Within DFT (PBEsol), ilmenite-type magnesium metagermanate (at 8 GPa) is found to have an a-axis length of 4.905 Å, a c-axis lattice parameter of 13.51 Å, a calculated density of 5.131 g/cm^3, a nearest-neighbor distance averaged over all atoms of 1.879 Å, a shortest Ge–neighbor distance in the first coordination shell of 1.852 Å and a longest Ge–neighbour distance in the first coordination sphere of 1.944 Å. Experiment gives MgGeO3 (R-3) at ambient pressure a = 4.938, c = 13.743 Å (diffraction). Experiment gives MgGeO3 (ilmenite, R-3) at ambient pressure a density of 4.97 g/cm³.